## fcc molybdenum
LAK results
average volume per atom: 16.6 Å³/atom
expt.: Mo (Im-3m): volume 15.58 Å³/atom (diffraction)

## NiAuIn2 [P2/m]
PBEsol results
distance from indium to the closest atom in its first coordination shell: 2.626 Å
maximum distance from In to its first-shell neighbors: 2.963 Å

## TiRuIrAl [P4mm]
r2SCAN results
average volume per atom: 14.0 Å³/atom

## NbMo2ReS8 [P-6m2], -0.75% biaxial strain in the (0001) plane
PBE+D3(BJ) results
net magnetization: 0.03 μB/atom

## Hf5Zr2C7 [C2/m], (100)-plane biaxial strain: -1%
PET-OMAD-S (machine-learned potential) results
strain energy per atom: 3.435 meV atom⁻¹
average in-plane normal stress (+ tensile, − compressive): -4.551 GPa

## WZrS3Se [P3m1]
GFN1-xTB (tight binding) results
remark: doubtful: it relaxed to a cell whose proportions differ from the given one's by over 8%
average volume per atom: 19.4 Å³/atom

## CeRhAg2In3 [P-4m2]
MACE-MPA-0 (machine-learned potential) results
frequency of the lowest Γ-point optical mode (negative values denote imaginary frequencies): 28.88 cm⁻¹

## Co10B4CTe [I422]
PBE results
average volume per atom: 9.4 Å³/atom

## Ta3AlC2 [P63/mmc], +3.6% biaxial strain in the (0001) plane, other dimensions held
PBE results
calculated band gap: 0.00 eV

## MnSbS3 [R-3], -2.4% biaxial strain in the (0001) plane, other dimensions held
vdW-DF-C09 results
remark: doubtful: the gap is so narrow that the bands may be inverted
hole effective mass (harmonic mean over directions): 1.306 m_e

## Sr2TaSnO6 [P4/mmm], at 5 GPa
r2SCAN results
DOS within ~0.2 eV of EF: 0.233 states/eV per atom

## Cd4SnS6 [Cc]
PBEsol results
average volume per atom: 24.1 Å³/atom

## 3C-silicon carbide [F-43m], (001)-plane biaxial strain: -0.5%
GFN1-xTB (tight binding) results
strain energy per atom: 0.620 meV atom⁻¹
average in-plane normal stress (+ tensile, − compressive): -1.770 GPa

## Al2Ga2P2AsSb [Cm], (100)-plane biaxial strain: -1.5%
PBEsol results
average volume per atom: 22.4 Å³/atom

## YGe2SbTe5 [P3m1]
rev-vdW-DF2 results
average volume per atom: 30.3 Å³/atom

## Cd2SnMgO4 [P4mm], at 5 GPa
PBE results
calculated band gap: 0.30 eV

## ordered WGe0.6Si1.4 [Fmm2], (001)-plane biaxial strain: +2.25%
MACE-MPA-0 (machine-learned potential) results
average volume per atom: 14.5 Å³/atom

## CoNiSiO4 [P21/c]
PBE+U results
average volume per atom: 10.6 Å³/atom

## Hf3TaFe8 [P3m1]
SCAN results
DOS within ~0.4 eV of EF: 0.630 states/eV per atom
DOS spin polarization near EF: -6.76 %
largest local spin magnetic moment μ_spin: 2.394 μ_B
expt.: Hf3TaFe8 (P63/mmc): ordered moment 1.02 μB (for Fe, 2 K, neutron powder diffraction)

## Fe2Co5 [I4/mmm]
EAM (force field) results
average volume per atom: 11.3 Å³/atom

## CrCdTe2 [R3m]
PET-OMat-S (machine-learned potential) results
average volume per atom: 33.2 Å³/atom

## ScHfCo2 [Pm-3m]
PET-OMat-S (machine-learned potential) results
Voigt–Reuss–Hill shear modulus: 60.02 GPa
Young's modulus (Voigt–Reuss–Hill average): 155.2 GPa
maximum zone-centre vibrational frequency of the computational cell: 267.7 cm⁻¹
energy relative to the Fm-3m ordering: -7.675 meV atom⁻¹
Poisson's ratio (Voigt–Reuss–Hill average): 0.293
aggregate compressional wave velocity VP: 4.747 km/s

## NaCl-type barium telluride, uniaxially strained by -2.4% along [001]
GW (G0W0 from PBE) results
calculated band gap: 2.55 eV

## LaBiFe2O6 [R3], +0.8% biaxial strain in the (0001) plane
PET-OMat-S (machine-learned potential) results
strain energy per atom: 1.563 meV atom⁻¹
average in-plane normal stress (+ tensile, − compressive): 2.455 GPa

## Cs2YAsSe [P-6m2]
PBE results
remark: doubtful: it includes the strain energy of another functional's geometry
ΔEf: -0.65 eV per atom

## MgCdHg4O6 [P3m1]
MACE-MPA-0 (machine-learned potential) results
remark: without LO-TO splitting
highest Γ-point phonon frequency: 530 cm⁻¹

## diindium pentatelluride (In2Te5) [I4/m], uniaxially strained by +0.75% along [001]
PBEsol results
remark: doubtful
static dielectric constant: 24.5

## NaNbN2 [R-3m]
SCAN results
hole effective mass (harmonic mean over directions): 0.310 m_e

## Au4Co2Pd3Sb3 [P3m1]
MACE-MPA-0 (machine-learned potential) results
remark: without LO-TO splitting
highest Γ-point phonon frequency: 246 cm⁻¹

## LaZrBr2 [R3m], (0001)-plane biaxial strain: +1%
PBE+D3(BJ) results
remark: doubtful: the average over energy may be far from the value at the Fermi level itself, and can even change the other way
DOS within ~0.2 eV of EF: 1.144 states/eV per atom

## RbAg2I3 [Cmcm]
SevenNet-0 (machine-learned potential) results
remark: without LO-TO splitting
highest Γ-point phonon frequency: 123 cm⁻¹

## Ge3Si11 [R3m]
revTPSS results
remark: doubtful: the gap is so narrow that the bands may be inverted
electron effective mass: 0.27 m_e